{"formula": "BSb", "sg": "Fmm2, orthorhombic", "xc": "DFT-HSE06", "calculated bandgap [eV]": 0.00}
{"formula": "Zr₃Mo₃GaSn intermetallic", "sg": "R3, rhombohedral", "case": "at p = 6 GPa", "xc": "r2SCAN+rVV10", "density of states within about 0.2 eV of the Fermi energy [states/eV per atom]": 0.999}
{"formula": "Ni₃Sn₂Bi₂ intermetallic", "sg": "Cm, monoclinic", "case": "at p = 9 GPa", "xc": "DFT-PBEsol", "cell length a [Å]": 12.10, "lattice constant b [Å]": 4.023, "lattice parameter c [Å]": 5.245, "crystallographic density D_x [g/cm3]": 11.21, "average nearest-neighbor distance [Å]": 2.561}
{"formula": "GeS", "case": "sheet, on the lattice of GeSe", "xc": "DFT-PBE", "average nearest-neighbor distance [Å]": 2.388, "geometric thickness (center to center of the outermost atoms) [Å]": 2.458, "average of the 3 shortest interatomic distances from the S site [Å]": 2.505}
{"formula": "ordered PbS₀.₇₅Se₀.₁₂₅Te₀.₁₂₅", "sg": "R3̄m, rhombohedral", "xc": "WC", "formation enthalpy [eV/atom]": -0.59}
{"formula": "Pb2ZrNbO6", "sg": "P4mm", "xc": "DFT-PBE", "formation enthalpy [eV/atom]": -2.21}
{"formula": "GaTe", "case": "sheet, -0.75% biaxial strain in its plane", "xc": "DFT-r2SCAN", "remark": "without LO-TO splitting", "highest-frequency Γ mode without LO–TO splitting [cm⁻¹]": 287}
{"formula": "strontium bismuth niobium oxide Sr₂BiNbO₆", "sg": "Pmm2, orthorhombic", "xc": "DFT (LDA)", "CBM effective mass [m_e]": 1.61}
{"formula": "silver cobalt oxide AgCo₇O₈", "sg": "R3̄m, rhombohedral", "case": "[0001] axis strained uniaxially by -1.5%", "xc": "DFT-PBE", "cell length a [Å]": 5.929, "lattice parameter c [Å]": 15.38, "crystallographic density D_x [g/cm3]": 6.899, "average nearest-neighbor distance [Å]": 2.033, "smallest first-neighbour distance of silver [Å]": 2.374, "longest Ag–neighbour distance in the first coordination sphere [Å]": 2.374}
{"formula": "ordered In₀.₇₅Ga₀.₂₅Te₀.₅Se₀.₅", "case": "two-dimensional crystal, uniaxial strain of +1% in the sheet plane, transverse to the shortest primitive vector", "xc": "DFT-PBEsol", "remark": "doubtful", "ionization energy [eV]": 5.62}
{"formula": "wurtzite BeTe", "case": "under biaxial strain of -1.5% in the (0001) plane", "xc": "vdW-DF-cx", "E_strain [meV atom⁻¹]": 6.051, "average in-plane normal stress (+ tensile, − compressive) [GPa]": -2.847}
{"formula": "MnCoPtNi", "sg": "Pmm2", "xc": "DFT (LDA)", "density of states within about 0.2 eV of the Fermi energy [states/eV per atom]": 1.402, "⟨v_F⟩ [10⁵ m/s]": 1.980, "degree of spin polarisation around E_F [%]": -2.17, "largest local spin magnetic moment μ_spin [μ_B]": 3.051}
{"formula": "tungsten molybdenum silicide W₂MoSi₆", "sg": "C222, orthorhombic", "case": "under biaxial strain of +1.2% in the (100) plane", "xc": "PET-OMat-S (machine-learned potential)", "V/N [Å3/atom]": 13.8}
{"formula": "MoSeTe", "case": "two-dimensional crystal", "xc": "DFT-HSE06", "remark": "doubtful", "ionization energy [eV]": 5.13}
{"formula": "wurtzite ZnTe", "sg": "P6₃mc, hexagonal", "xc": "revPBE+D3", "formation enthalpy [eV/atom]": -0.41, "measured": "ZnTe (F-43m): formation enthalpy = -28.1 kcal/mol (298 K)"}
{"formula": "PdNiSn2", "sg": "Pmn21", "xc": "DFT-PBE", "calculated bandgap [eV]": 0.00}
{"formula": "tantalum niobium selenide TaNbSe₅", "sg": "Amm2, orthorhombic", "xc": "LAK", "remark": "doubtful: it includes the strain energy of another functional's geometry", "formation enthalpy [eV/atom]": -0.38}
{"formula": "manganese iridium iron nitride Mn₆IrFeN₂", "sg": "Fm3̄m, cubic", "case": "under biaxial strain of -1.2% in the (001) plane", "xc": "PET-OMat-S (machine-learned potential)", "V/N [Å3/atom]": 10.8}
{"formula": "ordered Mg₀.₅Zn₀.₅F₂", "sg": "Cmmm, orthorhombic", "case": "under biaxial strain of -0.75% in the (001) plane", "xc": "DFT-r2SCAN", "calculated bandgap [eV]": 5.80}
{"formula": "ThCr2Si2-type BaRu₂As₂", "sg": "I4/mmm, tetragonal", "case": "under biaxial strain of -1.5% in the (001) plane", "xc": "DFT-PBE", "density of states within about 0.2 eV of the Fermi energy [states/eV per atom]": 0.413, "E_strain [meV atom⁻¹]": 5.037, "average in-plane normal stress (+ tensile, − compressive) [GPa]": -2.357}
{"formula": "ordered Sn₀.₅Ge₀.₅S₀.₅Se₀.₅", "case": "two-dimensional crystal", "xc": "PW91", "remark": "doubtful", "electron affinity (EA) [eV]": 3.90}
{"formula": "WRe₃S₃Se₅", "sg": "Pm, monoclinic", "xc": "DFT (LDA)", "density of states within about 0.4 eV of the Fermi energy [states/eV per atom]": 0.359}
{"formula": "TlMnSnF7", "sg": "Cmcm", "xc": "DFT-r2SCAN", "net magnetization [μB/atom]": 0.00}
{"formula": "cadmium carbide CdC₆", "sg": "P6/mmm, hexagonal", "xc": "DFT (LDA)", "remark": "doubtful: the gap is so narrow that the bands may be crossed or inverted", "calculated bandgap [eV]": 0.06}
{"formula": "ordered Al₀.₅In₁.₅NAs", "sg": "Pm, monoclinic", "case": "-2.25% axial strain along [100] at fixed cross-section", "xc": "DFT-PBEsol", "average nearest-neighbor distance [Å]": 2.171, "smallest first-neighbour distance of aluminum [Å]": 1.869, "longest Al–neighbour distance in the first coordination sphere [Å]": 2.009}
{"formula": "CuVO₂S", "sg": "P4/mmm, tetragonal", "xc": "MACE-MPA-0 (machine-learned potential)", "second-order elastic constant C44 [GPa]": 19.06, "isotropic Poisson ratio (VRH)": 0.299}
{"formula": "Zr2Al", "sg": "I4/mcm", "case": "+1% biaxial strain in the (001) plane", "xc": "EAM (force field)", "remark": "doubtful: it relaxed to a cell whose proportions differ from the given one's by over 8%", "E_strain [meV atom⁻¹]": 1.163, "average in-plane normal stress (+ tensile, − compressive) [GPa]": 0.868}
{"formula": "vanadium tungsten nitride VWN₂", "sg": "P3̄m1, trigonal", "case": "same cell size and shape as CrWN₂", "xc": "DFT-PBE", "calculated bandgap [eV]": 0.00}
{"formula": "willemite-II Si3N4", "sg": "I-43d", "case": "at 3 GPa", "xc": "PBE0@PBE", "calculated E_g (direct) [eV]": 6.479, "measured": "Si3N4 (Fd-3m) at ambient pressure: band gap = 5.05 eV"}
{"formula": "Sb5As3", "sg": "R3m", "xc": "PET-OMAD-S (machine-learned potential)", "V/N [Å3/atom]": 26.4}
{"formula": "RuCoSnAl", "sg": "P4mm", "case": "on the lattice of RuCoGaAl", "xc": "revPBE", "density of states within about 0.2 eV of the Fermi energy [states/eV per atom]": 0.383, "⟨v_F⟩ [10⁵ m/s]": 3.652, "degree of spin polarisation around E_F [%]": -3.79, "largest local spin magnetic moment μ_spin [μ_B]": 0.262}
{"formula": "pyrochlore In₂Ge₂O₇", "xc": "GLLB-SC", "calculated E_g (direct) [eV]": 3.391, "measured": "In2Ge2O7 (C2/m): band gap = 4.43 eV"}